Calculated properties

Compound	Space group	System	Theory	Remark	Result	measured
ZrGeO4(110) slab	I41/amd	d_slab = 4.7 Å	SevenNet-l3i5+D3(BJ) (machine-learned potential)	-	γ_surf 1.33 J/m²	-
Sc5Pd2Au	I4/mcm	-	TASK	-	density of states N(E) averaged over approximately EF ± 0.4 eV 0.882 states/eV per atom	-
B19 TiPd(100) slab	-	d_slab = 6.8 Å	HSE12s	-	calculated bandgap 0.00 eV	-
Ti5FeN6	C2/m	-	MACE-MPA-0 (machine-learned potential)	not the ground state	average volume per atom 9.3 Å3/atom	-
Zr5Cu3	P4/mmm	neutral Cu vacancy (12-fold site), 32-atom cell	r²SCAN	doubtful: the cells may differ in a second way, such as a distortion that only some of them made, so their differences needn't come from the stated change	mean radial displacement of the defect's first coordination shell (positive outward) -0.040 angstrom; largest displacement of a host atom 0.276 angstrom	-
MoPt2-type WPt2(010) slab	-	d_slab = 3.9 Å	DFT-LDA	doubtful: it includes the strain energy of another functional's geometry	γ_surf 3.21 J/m²	-
CuMnNiGeO6	R3	-	r²SCAN	not the ground state	ρ_calc 5.984 g/cm³; mean distance to the closest neighbouring atom 1.903 angstrom; cell parameter a 4.930 angstrom; unit cell dimension c 13.68 angstrom; mean interatomic distance between nickel and its 6 nearest neighbouring atoms 2.058 angstrom; mean interatomic distance between manganese and its 6 nearest neighbouring atoms 1.909 angstrom	-
YPd2Si2	I4/mmm	-	HSE	-	density of states N(E) averaged over approximately EF ± 0.2 eV 0.384 states/eV per atom	-
Nb3Mo3Pt2	R32	-	AM05	doubtful	density of states N(E) averaged over approximately EF ± 0.4 eV 1.121 states/eV per atom	-
Ti4TaAl5	P4/mmm	(101) surface, 8.3 Å film	MS-PBEl	-	density of states N(E) averaged over approximately EF ± 0.2 eV 0.923 states/eV per atom	-
ZrTi2C3(110) slab	I4/mmm	d_slab = 8.9 Å	HSE	doubtful: it includes the strain energy of another functional's geometry	γ_surf 1.63 J/m²	-
SrAu2Al2	P4/nmm	(100) surface, 8.9 Å film	r²SCAN	-	mean distance to the closest neighbouring atom 2.714 angstrom; height difference between the highest and lowest nuclei in the film 7.146 angstrom; shortest interatomic contact 2.547 angstrom	-
IrSbAs(100) slab	P21/c	d_slab = 11.6 Å	HSE	-	electron affinity (EA) 4.74 eV	-
monoclinic LaNbO4	-	-	evGW0@r2SCAN	doubtful: this method may have relaxed the cell to another structure than the given one	calculated largest energy gap near the Fermi level 6.281 eV; calculated highest occupied to lowest unoccupied eigenvalue gap 6.281 eV	optical gap = 4.35 eV (from a fit that allows for excitons, at an unstated temperature, by diffuse reflectance, on a powder)
SnGe3S4Se2Te2	Cm	-	DFT-LDA	-	density of states N(E) averaged over approximately EF ± 0.4 eV 0.240 states/eV per atom	-
NbNiPt	Pmmn	-	SevenNet-l3i5 (machine-learned potential)	-	heat of formation -0.51 eV atom⁻¹	-
Sc6SbS4	P21/m	-	DFT-LDA	-	density of states N(E) averaged over approximately EF ± 0.4 eV 0.635 states/eV per atom	-
Cs2NaTiCl6	Fm-3m	-	GGA-PBEsol	-	lowest ω_opt(Γ) (< 0 if imaginary) 47.03 1/cm	-
NiCu5Al2	P4/mmm	neutral Cu-on-Al antisite (next to 8 Cu and 4 Ni), 32-atom cell	GGA-PBEsol	-	density of states N(E) averaged over approximately EF ± 0.4 eV 0.381 states/eV per atom	-
Nb2CrFe3	R-3m	neutral missing Cr atom (V_Cr), 24-atom simulation cell	GGA-PBEsol	-	density of states N(E) averaged over approximately EF ± 0.4 eV 1.301 states/eV per atom; spin polarisation near the Fermi level -9.02 %; maximum spin magnetic moment on a single atom 1.020 Bohr magnetons	-
LaZnIn	P63mc	-	DFT-LDA	-	density of states N(E) averaged over approximately EF ± 0.4 eV 0.362 states/eV per atom	-
GaSe	P-6m2	Mg substituting for Ga (site 1 of 2), 1 in 16	CAM-B3LYP	-	calculated largest energy gap near the Fermi level 1.940 eV; calculated highest occupied to lowest unoccupied eigenvalue gap 0.000 eV	undoped GaSe (ε, P-6m2): band gap = 1.97 eV (single crystal, indirect, optical absorption)
InGa2P2As	Imm2	-	GFN1-xTB (tight binding)	-	average volume per atom 23.7 Å3/atom	-
HfZrNb2Si2(100) slab	I4mm	d_slab = 3.8 Å	HSE	-	calculated bandgap 0.00 eV	-